Within PBE+D3(BJ), Ta2WReS8 (Pmm2) (+2% biaxial strain in the (010) plane) is found to have a largest Ta–ligand distance in the first coordination shell of 2.468 Å and an out-of-plane strain ε⊥ for the (010) orientation of -0.513 %.
orthorhombic ordered AuCl0.5I0.5 (Amm2) was studied in PBE+D3(BJ), where its lowest zone-centre optic mode frequency (negative when imaginary) equals 54.55 cm^-1.
orthorhombic ordered Hf0.5Ti0.5Si2 (Amm2) was studied in DFT-PBE, where its N(E) within ~0.2 eV of EF equals 0.237 states/eV per atom.
Within DFT-PBEsol, orthorhombic PtGe4 (Ccce) is found to have a D_calc of 9.193 g cm⁻³, an average distance from each atom to its closest neighbor of 2.577 Å, an a of 5.882 Å, a b-axis length of 10.16 Å, a unit-cell edge length c of 5.868 Å and a Ge-site bond length averaged over the 4 nearest neighbours of 2.608 Å.
Within DFT-PBEsol, rhombohedral TiCuS2 (R-3m) is found to have a D_calc of 4.213 g cm⁻³, an average distance from each atom to its closest neighbor of 2.205 Å, an a of 3.335 Å, a unit-cell edge length c of 21.55 Å and a Ti-site bond length averaged over the 6 nearest neighbours of 2.414 Å.
Within rev-vdW-DF2, rhombohedral magnesium metasilicate (R3m) is found to have a CBM effective mass of 0.29 m₀.
trigonal NiPd2RuSi2 (P3m1) was studied in DFT-PBE, where its N(E) within ~0.2 eV of EF equals 0.507 states/eV per atom.
Within DFT-PBE, monoclinic Ta2HfMgO8 (C2) (+1% uniaxial strain along [001]) is found to have a calculated electronic band gap of 3.8 eV.
Within DFT-PBE, orthorhombic Al2Co2Y5 (Pbam) is found to have an enthalpy of formation of -0.3 eV/atom.
Within DFT-PBEsol, In2GaAlS6 (Cm) (+1% biaxial strain in the (010) plane) is found to have a harmonic mean of the directional hole effective masses of 0.692 m₀, an elastic strain energy of 0.755 meV per atom and a mean biaxial stress (tension positive) of 0.744 GPa.
Within DFT-PBEsol, cuprite-type argentous oxide (-0.8% biaxial strain in the (001) plane) is found to have an elastic strain energy of 0.031 meV per atom and a mean biaxial stress (tension positive) of -0.045 GPa.
Within HSE06@PBE, trigonal Al2BN3 (P3m1) is found to have a calculated electronic band gap of 5.7 eV.
orthorhombic CuInO (Cmme) was studied in MACE-MPA-0 (machine-learned potential), where its mean atomic volume equals 18 Å3/atom.
Within PET-OMAD-S (machine-learned potential), hexagonal CuLi2AgS2 (P-6m2) is found to have a mean atomic volume of 16 Å3/atom.
Within HSEsol, a two-dimensional (2D) nanosheet of ordered Hf0.8Zr0.2Se2 (+4.8% biaxial strain in its plane) is found to have an electron affinity χ of 4.8 eV.
rhombohedral Sn4KP3O12 (R3c) (-1.2% biaxial strain in the (0001) plane) was studied in revTPSS, where its calculated electronic band gap equals 3.9 eV.
Within PET-OMat-S (machine-learned potential), hexagonal ordered Mo0.5W0.5N (P-6m2) (+2% biaxial strain in the (0001) plane) is found to have an elastic strain energy of 12.98 meV per atom and a mean biaxial stress (tension positive) of 9.742 GPa.
tetragonal Ni2HfSi2 (I4/mmm) (+2% biaxial strain in the (001) plane) was studied in PET-OMAD-S (machine-learned potential), where its elastic strain energy equals 5.085 meV per atom and its mean biaxial stress (tension positive) equals 3.306 GPa.
hexagonal manganese(II) telluride (P63/mmc) (at 6 GPa) was studied in DFT-PBE, where its average Fermi velocity equals 2.590 10⁵ m/s and its maximum site-projected spin moment equals 3.120 Bohr magnetons. When MnTe (P63/mmc) is measured, the ordered moment is 4.62 μB (for Mn, at 2 K, by neutron diffraction, on a single crystal).
L12 MnPt3 (Pm-3m) (at 6 GPa) was studied in DFT-PBEsol, where its mean atomic volume equals 14 Å3/atom. Experiment gives MnPt3 (Pm-3m) at ambient pressure a volume of 14.80 Å³/atom (diffraction).
Within AM05, In4PAs3 (Cm) (remark: doubtful: it includes the strain energy of another functional's geometry) is found to have an enthalpy of formation of -0.2 eV/atom.
Within DFT-PBEsol, InGaN2 (P3m1) is found to have a CBM effective mass of 0.05 m₀.
Within DFT-PBE, rhombohedral WV (R-3m) is found to have a D_calc of 12.84 g cm⁻³, an average distance from each atom to its closest neighbor of 2.653 Å, an a of 2.929 Å, a unit-cell edge length c of 12.26 Å and a minimum nearest-neighbour distance for W of 2.653 Å.
Within DFT-PBEsol, TaMoC2 (R-3m) is found to have a N(E) within ~0.2 eV of EF of 0.436 states/eV per atom and an average Fermi velocity of 5.912 10⁵ m/s.
Within DFT-PBEsol, monoclinic RuSTe (Cm) (-1% biaxial strain in the (001) plane) is found to have an a of 18.44 Å, a b-axis length of 3.670 Å, a unit-cell edge length c of 5.191 Å, a D_calc of 7.396 g cm⁻³, an average distance from each atom to its closest neighbor of 2.394 Å and a shortest center-to-vertex distance in the Te coordination polyhedron of 2.534 Å.
Within DFT (LDA), cubic stannic oxide (Fd-3m) is found to have a mean atomic volume of 28 Å3/atom. In the lab, SnO2 (P42/mnm) shows a volume of 11.92 Å³/atom (diffraction).
Within DFT (LDA), NbVO4 (P-6m2) is found to have a mean atomic volume of 11 Å3/atom.
tetragonal SnNi2Mg2 (P4/mbm) was studied in DFT-PBE, where its mean atomic volume equals 17 Å3/atom.
strontiofluorite (strontium difluoride) (-0.8% biaxial strain in the (110) plane) was studied in PBE+D3(BJ), where its calculated electronic band gap equals 7.0 eV.
Within MACE-MPA-0 (machine-learned potential), CuGaSe2 (P3m1) is found to have a mean atomic volume of 23 Å3/atom. As measured, CuGaSe2 (I-42d) has a volume of 21.76 Å³/atom (293 K, diffraction).
L11 PtPd was studied in vdW-DF-C09, where its calculated electronic band gap equals 0.0 eV.
Within DFT (r2SCAN), antifluorite dimagnesium stannide (Fm-3m) is found to have a mean atomic volume of 26 Å3/atom. Experiment gives it a volume of 25.80 Å³/atom (diffraction).